Ni6PbSb (P4/mmm) was studied in PBE, where its cell volume per atom equals 13 Å3/atom.

Within LDA, orthorhombic Ag5CuSn2 (Pmm2) is found to have a cell volume per atom of 17 Å3/atom.

Within PBEsol, monoclinic HfWO5 (Pm) ((100)-plane biaxial strain: +3%) is found to have a cell volume per atom of 14 Å3/atom.

Ba2ZrTiO6 (P4/mmm) (at 4 GPa) was studied in PBEsol, where its cell volume per atom equals 13 Å3/atom.

TiWO5 (I4mm) was studied in PET-OMAD-S (machine-learned potential), where its cell volume per atom equals 17 Å3/atom.

Within PET-OMAD-S (machine-learned potential), Ga2AlAs3 (P3m1) is found to have a cell volume per atom of 23 Å3/atom.

rhombohedral CoZnO3 (R-3) (+0.5% strain applied along the [0001] axis) was studied in PBEsol, where its cell volume per atom equals 9 Å3/atom.

cubic iron (Im-3m) ((001)-plane biaxial strain: -1.6%) was studied in LDA, where its cell volume per atom equals 10 Å3/atom. Experimentally, unstrained Fe (Im-3m) has a volume of 11.70 Å³/atom (8 K, diffraction).

Within PET-MAD-S 1.6 (machine-learned potential), GeF2 (P212121) is found to have a cell volume per atom of 17 Å3/atom. Measurements on GeF2 (P212121) find a volume of 16.73 Å³/atom (diffraction).

cubic NaCu3HfSe4 (P-43m) was studied in PBEsol, where its cell volume per atom equals 23 Å3/atom.

orthorhombic SiC3 (Imm2) (+3% strain applied along the [100] axis) was studied in PET-OMat-S (machine-learned potential), where its cell volume per atom equals 8 Å3/atom.

orthorhombic AlBN2 (Amm2) was studied in PBE+D4, where its cell volume per atom equals 11 Å3/atom.

Within r²SCAN+D3(BJ)-ATM, α-cristobalite-type carbon dioxide (pressurized to 9 GPa) is found to have a cell volume per atom of 7 Å3/atom. In the lab, CO2 (Pa-3) at ambient pressure shows a volume of 14.82 Å³/atom (150 K, diffraction).

rhombohedral ordered Si3.5Ge0.5C3 (R3m) (pressurized to 4 GPa) was studied in rev-vdW-DF2, where its cell volume per atom equals 12 Å3/atom.

Within PBE, orthorhombic ordered Ta0.5Nb0.5Ni3 (Pmm2) is found to have a cell volume per atom of 12 Å3/atom.

Within PBE, orthorhombic ordered Mg0.25Cd0.25Hg0.5S (Pmm2) is found to have a cell volume per atom of 26 Å3/atom.